Simulation summary

Formula, Space group, System, Theory, Remark, Result, experiment
orthorhombic Pb2ScNbO6, Amm2, -, DFT-PBE, -, harmonic mean of the directional hole effective masses 0.541 m_e, -
CaF2-type CoSi2, -, -, PW91, -, cell volume per atom 13 Å3/atom, volume 12.87 Å³/atom (diffraction)
rhombohedral HfMoCN, R3m, -, DFT-r2SCAN, -, enthalpy of formation -0.9 eV/atom, -
Nb2S5, Pmmn, -, DFT-PBEsol, -, cell volume per atom 27 Å3/atom, -
orthorhombic ordered Sc0.75Al0.25N, Pmmm, (100) in-plane biaxial strain of +1.5%, HSE03, -, calculated Eg (direct) 1.160 eV, -
trigonal ordered TiS1.25Se0.75, P3m1, P3m1 atomic arrangement with 25% mixed pairs, PBE+D3(BJ), -, enthalpy of formation -1.2 eV/atom, -
orthorhombic Ag2NiSn, Pmmn, -, DFT-PBEsol, -, enthalpy of formation 0.0 eV/atom, -
tetragonal BiOCl, -, -, PBE+D3(BJ), -, D_calc 7.731 g/cm^3; mean nearest-neighbour (NN) spacing 2.576 Å; unit cell dimension a 3.907 Å; unit cell dimension c 7.328 Å; average Cl-site bond length (17 nearest neighbors) 3.428 Å, "density 7.72 g/cm³ (bismoclite), a = 3.886 Å (powder)"
trigonal HfSSe, P3m1, uniaxially strained by +1.5% along [1-100], PET-OMAD-S+D3(BJ) (machine-learned potential), without LO-TO splitting, highest Γ-point phonon frequency 304 1/cm, -
monoclinic Si5C3, Pm, under 3 GPa, DFT-PBEsol, -, cell volume per atom 11 Å3/atom, -
AlAgCu, Imma, -, PET-MAD-S 1.6 (machine-learned potential), -, lowest Γ-point phonon frequency excluding acoustic modes (imaginary reported as negative) -83.27 1/cm, -
orthorhombic La2PdCoSi4, Amm2, under 8 GPa, DFT-PBE, -, calculated bandgap energy 0.0 eV, -
monoclinic ZrTi2N3, P2/m, uniaxially strained by +1.2% along [010], DFT-PBEsol, -, density of states N(E) averaged over approximately EF ± 0.4 eV 0.408 states/eV per atom; E_strain 1.725 meV atom⁻¹; tension-positive uniaxial stress 4.680 GPa, -
Ga4B2N3As3, Cm, -, DFT-PBEsol, -, density of states N(E) averaged over approximately EF ± 0.4 eV 0.213 states/eV per atom, -
K4NaCl5, I4/m, at 8 GPa, DFT-r2SCAN, -, cell volume per atom 23 Å3/atom, -
tetragonal ordered Zn0.5Cd0.5Te, P-4m2, -, DFT-PBE, -, enthalpy of formation -0.4 eV/atom, -